Simulation summary

According to OFR2, cubic Fe7Al (space group Fm-3m, no. 225) has a magnetization M of 2.2 μB per atom.
According to r2SCAN+rVV10, NiOF3 (space group C2/m) (-2.4% uniaxial strain along [010]) (remark: doubtful) has a magnetization M of 0.4 μB per atom.
At the HSE06 level, hexagonal Ni7Ge (space group P-6m2, no. 187) (+2.4% biaxial strain parallel to (0001)) (remark: doubtful: the cell isn't fully relaxed) shows a magnetization M of 0.7 μB per atom.
At the MGGAC level, monoclinic CMn2 (space group C2/m, no. 12) (ferromagnetic alignment) shows a magnetization M of 1.6 μB per atom.
According to PBEsol, tetragonal URh2Si2 (space group I4/mmm, no. 139) (+1.2% biaxial strain parallel to (110)) has a magnetization M of 0.0 μB per atom.
At the vdW-DF-cx level, tetragonal Y2TiCoSi2 (space group P-4m2, no. 115) shows a magnetization M of 0.2 μB per atom.
According to HSE06, monoclinic MnGeO3 (ferromagnetic) has a magnetization M of 1.0 μB per atom.
According to r²SCAN, tetragonal CrPt9Au2 (space group P4/mmm, no. 123) (cell parameters taken from CrPt9Cu2) has a magnetization M of 0.3 μB per atom.
At the r²SCAN level, orthorhombic ZrFeOs2B2 (space group Cmmm, no. 65) (ferromagnetic alignment) shows a magnetization M of 0.4 μB per atom.
According to r²SCAN, monoclinic NaCrHfTe4 (space group Cm, no. 8) (ferromagnetic) has a magnetization M of 0.4 μB per atom.
According to HSE06, trigonal BaFeSO6 (space group P312, no. 149) has a magnetization M of 0.2 μB per atom.
At the LDA level, orthorhombic Sc2MnNi3 (space group Cmmm, no. 65) (uniaxial strain ε = +0.8% along [001]) shows a magnetization M of 0.6 μB per atom.
At the LDA level, tetragonal CrPt4Ni3 (space group I4/mmm, no. 139) (uniaxial strain ε = -1.2% along [001]) shows a magnetization M of 0.3 μB per atom.
According to PBEsol, tetragonal Ni5PdIn2 (space group I4/mmm, no. 139) has a magnetization M of 0.2 μB per atom.
When unstrained MnCo2Ge (Fm-3m) is measured, the saturation moment per atom is 1.272 μB (polycrystal, saturation magnetisation from M-H loops at 5 K). According to TM, L21 MnCo2Ge (-1% biaxial strain parallel to (111)) has a magnetization M of 1.2 μB per atom.
According to PBEsol+U, Nd2MnO4 (space group I4/mmm) has a magnetization M of 1.3 μB per atom.
At the TM level, rhombohedral Ba2SrRuSe6 (space group R-3, no. 148) shows a magnetization M of 0.3 μB per atom.
At the PBEsol level, cubic NbCo2Pb (space group Fm-3m, no. 225) shows a magnetization M of 0.4 μB per atom.
At the r2SCAN+rVV10 level, trigonal WVSTe3 (space group P3m1, no. 156) (spins antiparallel between neighbouring (0001) planes) shows a magnetization M of 0.0 μB per atom.
According to PBEsol, tetragonal Zr3VCN3 (space group P4/mmm, no. 123) (cell parameters taken from Zr3HfCN3) has a magnetization M of 0.2 μB per atom.
At the PBEsol level, Fe4Ir3Ni (space group I4/mmm) (remark: not the ground state) shows a magnetization M of 1.1 μB per atom.
According to r2SCAN-L, tetragonal Co2PtPd (space group P4/mmm, no. 123) (spins antiparallel between neighbouring (100) planes) has a magnetization M of 0.0 μB per atom.
According to LDA, rhombohedral W2Co3Cu (space group R-3m, no. 166) (cell parameters taken from Nb2Co3Cu) has a magnetization M of 0.0 μB per atom.
At the mBEEF level, tetragonal LaCoGe (space group P4/nmm, no. 129) (-0.75% biaxial strain parallel to (001)) shows a magnetization M of 0.1 μB per atom.
According to r²SCAN, Mn5V3 (space group Cmmm) (remark: doubtful) has a magnetization M of 1.0 μB per atom.
At the LDA level, Ba3SrMn2O6 (space group C2) (on the lattice of Ba3SrCu2O6) shows a magnetization M of 0.6 μB per atom.
According to LDA, cubic Mn3Si (space group Pm-3n, no. 223) (spins antiparallel between neighbouring (111) planes) has a magnetization M of 0.0 μB per atom.
According to AM05, Co3Pt2Pd2Ni (space group P-4m2) has a magnetization M of 1.0 μB per atom.
According to HSE06, RbCrSnSe4 (space group P1) (P1 order with 56% unlike pairs) has a magnetization M of 0.4 μB per atom.
According to rMS-RPBEl, tetragonal FePt2Ni (space group P4/mmm, no. 123) has a magnetization M of 1.3 μB per atom.
At the PBEsol level, rhombohedral Co4Ag3 (space group R-3m, no. 166) (uniaxial strain ε = +1.5% along [11-20]) shows a magnetization M of 1.0 μB per atom.
According to LDA, tetragonal MnCo2Pt9 (space group P4/mmm, no. 123) has a magnetization M of 0.8 μB per atom.